Calculated properties

At the HSE06 level, tetragonal Hf3 Nb5 Ru4 [I4/mmm] (+2% uniaxial strain along [001]) shows a volume of 17 Å³ per atom. According to PBEsol, chalcopyrite ZnSiAs₂ (at 2 GPa) has a volume of 21 Å³ per atom. According to optB86b-vdW, trigonal ordered Hf₀.₅Zr₀.₅S₁.₅Te₀.₅ [P3m1] (+1.5% biaxial strain in the (0001) plane) has a volume of 25 Å³ per atom. At the HSE06 level, SrRhGa3 [I4mm] shows a volume of 20 Å³ per atom. At the PBEsol level, tetragonal Cr1 O4 Sr1 [I4₁/amd] shows a volume of 15 Å³ per atom. As measured, Cr1 O4 Sr1 (P21/c) has a volume of 14.26 Å³/atom (diffraction). According to CHGNet 0.3.0 (machine-learned potential), GaAl2P2As [P3m1] (+2.25% biaxial strain in the (0001) plane) has a volume of 22 Å³ per atom. According to PBEsol, tetragonal Cu1 Hf4 Rh1 [P4/mmm] has a volume of 18 Å³ per atom. According to PBEsol, hexagonal ordered ZnTe₀.₂₅S₀.₇₅ [P6₃mc] has a volume of 21 Å³ per atom. At the r2SCAN+SOC level, orthorhombic Cu2 Ge1 Hg1 S2 Te2 [Fmm2] (+1.6% biaxial strain in the (010) plane) shows a volume of 25 Å³ per atom. At the PBEsol level, orthorhombic La1 N2 O1 Ta1 [Pmc2₁] shows a volume of 13 Å³ per atom. According to r2SCAN, monoclinic ordered Sc₀.₂₅In₀.₂₅Al₀.₅N [P2/m] has a volume of 10 Å³ per atom. At the vdW-DF2 level, B19 WIr (-2.25% biaxial strain in the (010) plane) shows a volume of 16 Å³ per atom. Experiment gives unstrained WIr (Pmma) a volume of 14.78 Å³/atom (diffraction). According to WC, Mg2Cd2SSe3 [P3m1] (+2% biaxial strain in the (11-20) plane) has a volume of 27 Å³ per atom. At the LDA level, Ti2NiAu [P4mm] (+1.2% biaxial strain in the (100) plane) shows a volume of 14 Å³ per atom. According to MACE-MPA-0 (machine-learned potential), trigonal Ge8 Pb1 Si3 [P3m1] has a volume of 24 Å³ per atom. According to HISS, tetragonal Li2 W3 [I4/mmm] has a volume of 15 Å³ per atom.